Q: What does rSCAN give for Sr2MnReO6 in Fm-3m (remark: doubtful)?
A: The computed bandgap is 0.00 eV.

Task: estimate the PBE0@PBE result for HfSSe in P-3m1.
Answer: computed bandgap 1.55 eV

Task: estimate the GW (G0W0 from PBE) result for Cd2HgS2Se in P3m1.
Answer: computed bandgap 0.65 eV

Task: estimate the HSE06@PBE result for YF3 in Pnma (under biaxial strain of +4.5% in the (001) plane).
Answer: computed bandgap 9.94 eV

Task: estimate the AM05 result for Ag2AlInTe4 in I-4.
Answer: computed bandgap 0.68 eV

Q: What does DFT-HSE06 give for a nanosheet of SnScSbTe4 (remark: doubtful: the step to a band edge, which was taken from another method's bands, may not hold here)?
A: The computed bandgap is 0.65 eV.

Task: estimate the DFT-r2SCAN result for Sc3AlN4 in Cmmm (biaxially strained by +1.6% in the (001) plane, cell otherwise fixed).
Answer: computed bandgap 0.71 eV

Q: What does HSE06@PBE give for MgZr2O5 in Cmcm?
A: The computed bandgap is 6.42 eV.

Task: estimate the SCAN result for Ba2SrTi3O9 in Pmm2 (uniaxial strain ∥ [100]: +1%).
Answer: computed bandgap 2.19 eV

Task: estimate the B3LYP result for SiGe in P63mc (initial symmetry P63mc).
Answer: computed bandgap 1.42 eV
In experiments on Si0.5Ge0.5 (alloy, amorphous), the optical gap is 1.45 eV (film, hydrogenated a-Si,Ge:H, about 50 at.% Ge, glow discharge, Tauc plot).

Q: What does GW (G0W0 from PBE) give for GaAlO3 in R32 (under biaxial strain of -3.6% in the (10-10) plane)?
A: The computed bandgap is 6.28 eV.
Experimentally, GaAlO3 (alloy, R-3c) has a band gap of 6.45 eV (film, XPS energy-loss onset).

Q: What does DFT-HSE06 give for Mn2ZrTiO6 in R3?
A: The computed bandgap is 3.36 eV.